According to AM05, Ga1 In1 N4 Y2 (P-42m) ((100) biaxial strain, ε = +0.75%) has a calculated direct band gap of 0.439 eV. At the GGA-PBE level, cubic zirconium oxysulfide shows a calculated direct band gap of 3.078 eV. At the DFT-LDA level, tin dioxide (P3221) shows a calculated direct band gap of 2.057 eV. As measured, SnO2 (rutile, P42/mnm) has a band gap of 3.8 eV (powder, UV-vis-NIR diffuse reflectance). According to PBE+D3(BJ), Cd1 Mg1 O3 Zn1 (P3m1) has a calculated direct band gap of 1.145 eV.